Simulation summary

O3-VLiO2 by RPBE (remark: in its own antiferromagnetic order) => net magnetization 0.00 μB per atom
orthorhombic titanium(III) oxychloride (Pmmn) by PBE0 (remark: in its own antiferromagnetic order) => net magnetization 0.00 μB per atom
cubic strontium (Fm-3m) by r²SCAN+D3 => net magnetization 0.19 μB per atom
GdRh (Pm-3m) by revPBE => net magnetization 3.51 μB per atom [experiment: GdRh (phase not stated): saturation moment per atom = 3.3 μB (4.2 K)]
AuCu3-type Pd3Y by hybrid DFT (HSE06) => net magnetization 0.07 μB per atom
roaldite (tetrairon nitride) by r²SCAN-L => net magnetization 2.07 μB per atom [experiment: saturation moment per atom = 1.8 μB (approximate, magnetometer)]
CdI2-type cobalt(II) iodide by optB88-vdW (remark: in its own antiferromagnetic order) => net magnetization 0.00 μB per atom
D022 TaPd3 (I4/mmm) by hybrid DFT (HSE06) => net magnetization 0.00 μB per atom
Ni2In-type GaPtMn by AM05 (remark: in its own antiferromagnetic order) => net magnetization 0.00 μB per atom [experiment: saturation moment per atom = 0.8767 μB (Ni2In type, powder, 4 K, VSM magnetometry)]
monoclinic cupric oxide by r²SCAN0 (remark: in its own antiferromagnetic order) => net magnetization 0.00 μB per atom
2-manganese tetraphosphide by PBE+U => net magnetization 0.88 μB per atom
B20 chromium monosilicide by vdW-DF-cx => net magnetization 0.00 μB per atom